{"compound": "NbAuAl", "space_group": "Cmcm", "method": "BEEF-vdW", "volume [Å³/atom]": 17.1}
{"compound": "trigonal HfZr4TaN6", "space_group": "P3m1", "method": "DFT-PBEsol", "volume [Å³/atom]": 11.5}
{"compound": "orthorhombic Zr3GeO8", "space_group": "Pmmm", "lab value": "Zr3GeO8 (I-42m): volume = 10.91 Å³/atom (diffraction)", "method": "DFT-r2SCAN", "volume [Å³/atom]": 12.1}
{"compound": "orthorhombic Ga3AlP2As2", "space_group": "Fmm2", "method": "DFT-PBEsol", "volume [Å³/atom]": 21.4}
{"compound": "BaSr2ZnSi2O8", "space_group": "P-3m1", "system": "-2.25% biaxial strain in the (11-20) plane", "method": "DFT-r2SCAN", "volume [Å³/atom]": 12.8}
{"compound": "cubic CdO2", "space_group": "Pa-3", "system": "-1.2% biaxial strain in the (110) plane", "method": "DFT-PBEsol", "volume [Å³/atom]": 12.3}
{"compound": "monoclinic Mg5CdS6", "space_group": "Cm", "method": "DFT-PBEsol", "volume [Å³/atom]": 22.9}
{"compound": "tetragonal Ba2AgCuTe2F2", "space_group": "P-4m2", "system": "under an applied pressure of 3 GPa", "method": "DFT-PBEsol", "volume [Å³/atom]": 21.8}
{"compound": "rhombohedral GaAl3Sb4", "space_group": "R3m", "method": "PET-MAD-S 1.6 (machine-learned potential)", "volume [Å³/atom]": 29.4}
{"compound": "half-Heusler ScPtSb", "space_group": "F-43m", "method": "DFT-PBEsol", "volume [Å³/atom]": 21.0}
{"compound": "rhombohedral Ta2Fe3Mn", "space_group": "R-3m", "method": "MACE-MPA-0 (machine-learned potential)", "volume [Å³/atom]": 13.0}
{"compound": "monoclinic SnWO5", "space_group": "Cm", "method": "PET-OMat-S (machine-learned potential)", "remark": "doubtful", "volume [Å³/atom]": 14.6}
{"compound": "beta-ZnMoO4", "system": "-4.5% equibiaxial strain in (100)", "lab value": "unstrained ZnMoO4 (P-1): volume = 14.27 Å³/atom (diffraction)", "method": "DFT-PBEsol", "volume [Å³/atom]": 10.3}
{"compound": "B1 ScN", "system": "uniaxial [111] strain of +1.5%", "lab value": "unstrained ScN (Fm-3m): volume = 10.94 Å³/atom (diffraction)", "method": "DFT-HSE06", "volume [Å³/atom]": 11.4}
{"compound": "hexagonal RhSn", "space_group": "P6_3/mmc", "lab value": "RhSn (P213): volume = 16.92 Å³/atom (diffraction)", "method": "DFT-HSE06", "volume [Å³/atom]": 18.8}
{"compound": "NaAuF4", "space_group": "I4/mcm", "lab value": "volume = 13.90 Å³/atom (diffraction)", "method": "r²SCAN+D3(BJ)", "volume [Å³/atom]": 13.4}
{"compound": "orthorhombic Cu2RhAl3", "space_group": "Cmmm", "method": "DFT-HSE06", "volume [Å³/atom]": 13.2}
{"compound": "trigonal Ru2NiAl3", "space_group": "P-3m1", "system": "+1.5% equibiaxial strain in (0001)", "method": "SevenNet-0 (machine-learned potential)", "volume [Å³/atom]": 13.4}
{"compound": "cubic TaAlCu4", "space_group": "F-43m", "method": "SevenNet-l3i5 (machine-learned potential)", "volume [Å³/atom]": 13.3}
{"compound": "monoclinic Sc4HfTiIr6", "space_group": "C2/m", "system": "-0.5% equibiaxial strain in (100)", "method": "PET-OMat-S (machine-learned potential)", "volume [Å³/atom]": 16.7}
{"compound": "CaRuAl2", "space_group": "P4/mmm", "method": "SCAN", "volume [Å³/atom]": 17.9}
{"compound": "orthorhombic Pb2SnSe3", "space_group": "Imm2", "method": "DFT (LDA)", "volume [Å³/atom]": 26.6}
{"compound": "tetragonal Sc4RuAg3", "space_group": "P4/mmm", "method": "PET-OMat-S (machine-learned potential)", "volume [Å³/atom]": 19.3}
{"compound": "monoclinic BiSeCl", "space_group": "P2_1/m", "method": "SevenNet-0+D3(BJ) (machine-learned potential)", "volume [Å³/atom]": 29.0}
{"compound": "orthorhombic Cs4Mg2SnSi", "space_group": "Amm2", "method": "DFT-HSE06", "volume [Å³/atom]": 45.5}
{"compound": "tetragonal Hf2SnSiO8", "space_group": "I-4m2", "method": "revTPSS", "volume [Å³/atom]": 12.0}
{"compound": "hexagonal Ti4AuSiC2", "space_group": "P-6m2", "method": "DFT-r2SCAN", "volume [Å³/atom]": 13.4}
{"compound": "monoclinic W3MoS4O4", "space_group": "Pm", "method": "BEEF-vdW", "volume [Å³/atom]": 16.0}
{"compound": "Y2Ni2Ga", "space_group": "Immm", "method": "r²SCAN+rVV10", "volume [Å³/atom]": 18.1}
{"compound": "BaSiN2", "space_group": "I-42d", "system": "+0.8% biaxial strain in the (110) plane", "lab value": "unstrained BaSiN2 (Cmce): volume = 15.09 Å³/atom (150 K, diffraction)", "method": "BLYP", "volume [Å³/atom]": 15.6}
{"compound": "tetragonal HfTiMoPt", "space_group": "P4mm", "method": "DFT-PBEsol", "volume [Å³/atom]": 16.5}
{"compound": "MoNi2Zn", "space_group": "P4/mmm", "method": "DFT-PBEsol", "volume [Å³/atom]": 12.1}